Computed values

[PBEsol] LaFeSi (P4/nmm, tetragonal), uniaxially strained by +1% along [110]: unit-cell parameter a = 4.065 Å, unit-cell parameter c = 6.990 Å, D_calc = 6.408 g/cm^3, nearest-neighbor distance averaged over all atoms = 2.535 Å, shortest La–neighbor distance in the first coordination shell = 2.983 Å, largest La–ligand distance in the first coordination shell = 3.283 Å; vs experiment: unstrained LaFeSi (Cu2Sb type, P4/nmm): a = 4.052, c = 7.179 Å
[PW91] Fe3Ge (Pm-3m): density of electronic states g(E) within roughly 0.2 eV on either side of the Fermi level = 0.717 states/eV per atom, average vF = 2.440 10⁵ m/s, spin polarization near EF = -61.23 %, largest single-site spin moment (m_max) = 2.123 Bohr magnetons; vs experiment: ordered moment = 2.2 μB (for Fe, magnetization and Mossbauer spectroscopy)